Computed values

Y2ZrAs3 (space group I4/mmm) | PET-OMAD-S (machine-learned potential) | average volume per atom 22.1 A^3/atom
lithium copper oxide (Li₅CuO₄) (space group C2/m) | r2SCAN-L | average volume per atom 9.4 A^3/atom
Mg₃BN₃ (space group P4/mmm), started as P4/mmm | PBEsol | average volume per atom 10.7 A^3/atom [observed: Mg3BN3 (P63/mmc): volume 12.46 Å³/atom (diffraction)]
lead cadmium tin telluride (PbCdSnTe₃) (space group P3m1) | HSE06 | average volume per atom 31.5 A^3/atom
Al₂NP (space group Pmc2₁) | r²SCAN | average volume per atom 14.7 A^3/atom
tantalum niobium tungsten carbide (Ta₂NbWC₂) (space group P3m1) | r²SCAN | average volume per atom 13.5 A^3/atom
RbCaH₂F (space group P4/mmm), +0.8% uniaxial strain along [100] | N12 | average volume per atom 17.8 A^3/atom
cadmium mercury selenide (Cd₂HgSe₃) (space group Cc), +0.75% biaxial strain in the (001) plane | PBEsol | average volume per atom 28.6 A^3/atom
GeH₃Cl (space group Cmc2₁), at 4.5 GPa | rVV10 | average volume per atom 12.6 A^3/atom
CaY₂Pt₂Au intermetallic (space group I4mm) | HSE06 | average volume per atom 22.1 A^3/atom
K2Li2SnSe4 (space group C2/m) | WC | average volume per atom 24.4 A^3/atom
MgCd3O4 (space group P-43m), -1.5% uniaxial strain along [110] | PBEsol | average volume per atom 14.9 A^3/atom
GaB₂NP₂ (space group P3m1) | r²SCAN | average volume per atom 11.8 A^3/atom
Ga2Al2PAs3 (space group Fmm2) | LDA | average volume per atom 21.9 A^3/atom
MgCdSTe (space group R3m) | revTPSS | average volume per atom 28.9 A^3/atom
CuIn₃As₂S₂ (space group P-4m2) | r2SCAN+SOC | average volume per atom 24.7 A^3/atom
cesium sodium aluminum hydride (Cs₂NaAlH₆) (space group Fm-3m) | PBEsol | average volume per atom 15.2 A^3/atom
Mg₄Te₃S (space group P-43m) | r²SCAN | average volume per atom 30.5 A^3/atom
MgZr₂Au intermetallic (space group P4mm) | PET-MAD-S 1.6 (machine-learned potential) | average volume per atom 21.0 A^3/atom
Ta₅Pt₃ intermetallic (space group Cmmm) | optB88-vdW | average volume per atom 17.0 A^3/atom
lanthanum gold sulfide (LaAuS₃) (space group P2₁/m) | SevenNet-l3i5+D3(BJ) (machine-learned potential) | average volume per atom 24.3 A^3/atom
scandium vanadium nitride (Sc₃VN₄) (space group Cmmm) | r²SCAN | average volume per atom 10.7 A^3/atom
potassium niobium sulfide (KNbS₂) (space group P6₃/mmc) | BEEF-vdW | average volume per atom 20.6 A^3/atom [observed: volume 19.65 Å³/atom (diffraction)]
scandium telluride (Sc₂Te₃) (space group C2/c), at 6 GPa | r²SCAN | average volume per atom 27.0 A^3/atom [observed: Sc2Te3 (Fddd) at ambient pressure: volume 29.41 Å³/atom (298 K, diffraction)]
Ca4As2ClI (space group R-3m) | PBEsol | average volume per atom 27.7 A^3/atom
CsBC (space group P-6m2) | mBEEF | average volume per atom 15.1 A^3/atom
B1 CdS, +0.5% uniaxial strain along [111] | MS-B86bl | average volume per atom 20.7 A^3/atom [observed: unstrained CdS (F-43m): volume 24.81 Å³/atom (diffraction)]
Mg₂RuGa₃ intermetallic (space group R-3m) | SevenNet-0 (machine-learned potential) | average volume per atom 16.8 A^3/atom
AlGaV2O8 (space group Cm) | HSE12 | average volume per atom 10.9 A^3/atom
scandium molybdenum boride (Sc₂MoB₆) (space group P6/mmm) | PBEsol | average volume per atom 9.2 A^3/atom
Cu₂HgSiSe₄ (space group I-42m), -4.5% biaxial strain in the (001) plane | PET-OMAD-S (machine-learned potential) | average volume per atom 21.3 A^3/atom
BaHfSb₂O₈ (space group P-3m1) | r²SCAN | average volume per atom 17.9 A^3/atom